Calculated properties

* tetragonal Ir₂RhSc in P4/mmm: DFT (LDA) volume 14 Å³/atom
* orthorhombic PtY in Cmcm: SG4 volume 21 Å³/atom
* cubic CuSc₃O in Pm3̄m: SevenNet-l3i5 (machine-learned potential) volume 16 Å³/atom
* orthorhombic MgS in Pmmn: DFT (r2SCAN) volume 24 Å³/atom [expt.: MgS (Fm-3m): volume = 17.61 Å³/atom (diffraction)]
* rhombohedral Al₄InP₄As in R3m: MACE-MPA-0 (machine-learned potential) volume 22 Å³/atom
* rhombohedral Pb₂SbI in R3̄m: SCAN+rVV10 volume 35 Å³/atom
* orthorhombic Sn₂GeSiO₈ in Cmmm: DFT (r2SCAN) volume 10 Å³/atom
* RuRh2Pt in I-4m2, +1% uniaxial strain along [001]: mBEEF volume 14 Å³/atom